Within SevenNet-0 (machine-learned potential), In3Cu5O4 (Cm) (remark: without LO-TO splitting) is found to have a maximum zone-center phonon frequency (no LO-TO splitting) of 659 cm^-1.
BaMgTe2O7 (Ama2, no. 40) ([100] axis strained by +3%, remaining dimensions unchanged) was studied in PET-OMat-S (machine-learned potential), where its strain energy Es equals 7.899 meV per atom and its applied uniaxial stress (σ > 0 for tension) equals 5.564 GPa.
Within GGA-PBEsol, Ti6GaBSb (P-6, no. 174) (16 GPa) is found to have a density of states within about 0.2 eV of the Fermi energy of 0.617 states/eV per atom.
GeSiO4 (Cm) (Cm order with 50% unlike pairs) was studied in MACE-MPA-0 (machine-learned potential), where its configurational energy relative to the ordered Cm structure containing 75% unlike pairs equals -0.447 meV per atom.
CsAuF2 (R-3m, no. 166) was studied in LDA (remark: doubtful: the gap is so narrow that the bands may be inverted), where its mh* (harmonic average over directions) equals 2.162 m_e.
ordered RuGe0.75Sn0.25 (R3, no. 146) was studied in GGA-PBE, where its V/N equals 15 Å³ per atom.
Within HSE, a two-dimensional (2D) nanosheet of CuTe2Cl is found to have a calculated band gap of 1.9 eV.
When BaTiO3 (Amm2) is measured, the volume is 12.85 Å³/atom (diffraction). orthorhombic perovskite BTO was studied in MS2, where its V/N equals 13 Å³ per atom.
BaYMn2O6 (C2/m) was studied in r²SCAN, where its net magnetic moment μ equals 0.7 μB/atom.
AlB2-type yttrium diboride (ε_[11-20] = -1%, uniaxial) was studied in PET-MAD-S 1.6 (machine-learned potential), where its strain energy Es equals 1.206 meV per atom and its applied uniaxial stress (σ > 0 for tension) equals -3.151 GPa.
Experimentally, SiO2 (P3221) has a C44 of 58.26 GPa (α-quartz). Within GGA-PBEsol, quartz (silica) (P3221, no. 154) (remark: doubtful: the cell is unstable against strain in DFT) is found to have an elastic modulus C44 of 52.50 GPa.
TaTi4C5 (R-3m, no. 166) (ε_[0001] = -1.5%, uniaxial) was studied in PET-MAD-S 1.6 (machine-learned potential), where its strain energy Es equals 2.827 meV per atom and its applied uniaxial stress (σ > 0 for tension) equals -5.663 GPa.
Within PW91, Na3Cl2Br (I4/mmm, no. 139) (+1% equibiaxial strain in (110)) is found to have a strain energy Es of 0.638 meV per atom and an average in-plane stress (tensile positive) of 0.427 GPa.
6H-SiC (P63mc) (started as P63mc (form 2)) was studied in GGA-PBEsol, where its energy relative to the P63mc (form 1) phase equals -0.32 meV per atom.
Within SevenNet-0+D3(BJ) (machine-learned potential), ScIn3O6 (P-3m1, no. 164) (ε_[11-20] = -0.8%, uniaxial) is found to have a V/N of 13 Å³ per atom.
Within HSE06@PBE, ordered In0.25Al0.75N (P3m1, no. 156) (biaxially strained by -1.5% in the (0001) plane, cell otherwise fixed) is found to have a calculated band gap of 2.6 eV.
Within HSE06@PBE, a sheet of PbSnCl4 (+1% uniaxial strain along a shortest lattice vector) is found to have a calculated Eg (direct) of 3.823 eV.
TaInS2 (P63/mmc, no. 194) was studied in GGA-PBEsol (remark: doubtful: it includes the strain energy of another functional's geometry), where its formation energy per atom equals -0.9 eV atom⁻¹.
Within rev-vdW-DF2, NbHfTe4 (P-6m2, no. 187) (using the NbReTe4 cell parameters) is found to have a density of states within about 0.2 eV of the Fermi energy of 0.826 states/eV per atom.
AgBGe (P63/mmc) was studied in GGA-PBEsol, where its formation energy per atom equals 0.5 eV atom⁻¹.
Hg2PI (R3m, no. 160) was studied in PBE+D3(BJ), where its formation energy per atom equals -0.1 eV atom⁻¹.
Within EAM (force field), PtCuAl4 (P4/mmm) (remark: without LO-TO splitting) is found to have a maximum zone-center phonon frequency (no LO-TO splitting) of 331 cm^-1.
Within GGA-PBEsol, PdCo2Ni (P21/m, no. 11) is found to have a V/N of 12 Å³ per atom.
anatase hafnia (sheared by +3.6% between the [110] and [001] axes) was studied in GGA-PBEsol, where its nearest-neighbor distance averaged over all atoms equals 2.047 Å, its minimum first-shell distance around O equals 2.047 Å and its maximum first-shell bond length around oxygen equals 2.117 Å.